First-principles data

1. rhombohedral AlO3Sc [R3c, No. 161], (0001)-plane biaxial strain: +0.8%: LDA lattice constant a 5.065 Å, lattice constant c 12.93 Å, density 4.159 g/cm³, mean distance to the nearest neighbour 1.905 Å, shortest distance from O to its first shell of neighbours 1.870 Å, longest distance from O to its first shell of neighbours 2.180 Å [expt.: unstrained AlO3Sc (perovskite, Pnma): density 4.28 g/cm³]
2. cubic BaO3Ti [Pm-3m, No. 221], (001) plane strained biaxially by -2.4%, remaining dimensions unchanged: PET-MAD-S 1.6 (machine-learned potential) (remark: without LO-TO splitting) top optical phonon 499 cm⁻¹ [expt.: unstrained BaO3Ti (tetragonal perovskite, P4mm): highest zone-centre phonon 520 cm⁻¹ (powder, 300 K, Raman spectroscopy)]
3. MnCo2Ge [Fm-3m]: PBEsol density 8.953 g/cm³, mean distance to the nearest neighbour 2.454 Å, lattice constant a 5.668 Å, mean distance from the Ge site to its 8 nearest neighbours 2.454 Å [expt.: a = 5.76 Å (polycrystal, 295 K, X-ray diffraction)]
4. CdH2O2, sheet, in-plane εxx = εyy = -2%: PBEsol+SOC ionization potential 4.17 eV
5. sphalerite SeZn: PBEsol bulk modulus 66 GPa [expt.: bulk modulus 61.8 GPa]
6. O2Ti-II, -0.5% uniaxial deformation along [001]: rigid-ion Morse (force field) volume 10.4 Å³ per atom [expt.: unstrained O2Ti (P42/mnm): volume 10.41 Å³/atom (diffraction)]
7. tetragonal CN2NbZr2 [I4mm, No. 107]: r²SCAN density of states within about 0.2 eV of the Fermi level 0.296 states/eV per atom
8. In2AsSb [P3m1]: r²SCAN (remark: doubtful: it includes the strain energy of another functional's geometry) energy of formation -0.29 eV per atom
9. hexagonal NbP [P63/mmc, No. 194]: PBE volume 16.2 Å³ per atom
10. CdZnTi2O6 [R3], +1% biaxial strain in the (0001) plane: PBEsol theoretical band gap 3.06 eV
11. tetragonal LaNbO4 [I41/a, No. 88]: r²SCAN+D3(BJ)-ATM volume 14.0 Å³ per atom [expt.: LaNbO4 (C2/c): volume 13.85 Å³/atom (diffraction)]
12. anhydrite II (CaO4S), (100) plane strained biaxially by +1%, remaining dimensions unchanged: PBEsol static permittivity 7.4 [expt.: unstrained CaO4S (Cmcm): static permittivity 5.6]
13. rhombohedral Al8NP7 [R3m, No. 160]: PBE mean electron mass 0.32 electron masses
14. monoclinic GeSi [Cm, No. 8], (010)-plane biaxial strain: -0.8%: PBE energy relative to the unstrained cell 1.582 meV/atom, mean in-plane stress, positive in tension -1.419 GPa
15. Al2SSe, sheet, constrained to the Ga2SeS lattice: PET-MAD-S 1.6+D3(BJ) (machine-learned potential) lowest optical phonon at the zone centre (negative if imaginary) 71.99 cm⁻¹
16. Sr6SiGeO2 [Pmma], Pmma order with 67% unlike pairs: PBE energy relative to the Imm2 order -0.032 meV/atom
17. antiperovskite Co4N, FM: vdW-DF-cx volume 10.1 Å³ per atom
18. orthorhombic S3Sb4Te3 [Immm, No. 71], under an applied pressure of 4 GPa: LDA density of states within about 0.2 eV of the Fermi level 0.553 states/eV per atom
19. orthorhombic Ag2O2Pd [Immm, No. 71], under an applied pressure of 8 GPa: WC (remark: without LO-TO splitting) top optical phonon 500 cm⁻¹
20. hexagonal FeSTeTi6 [P-6, No. 174]: PET-OMat-S (machine-learned potential) lowest optical phonon at the zone centre (negative if imaginary) 107.1 cm⁻¹
21. orthorhombic Co3Fe4Mn [Cmm2, No. 35]: r²SCAN theoretical band gap 0.00 eV
22. orthorhombic LiMnO4Si [P212121, No. 19]: PBE+U net moment 0.57 μB per atom
23. monoclinic HO4RbS [P21/c, No. 14], constrained to the CsHSO4 lattice: HSE06@PBE theoretical band gap 7.09 eV
24. monoclinic BiS4V [P2/m, No. 10], +1.5% uniaxial deformation along [010]: LDA largest spin moment on one atom 0.002 μB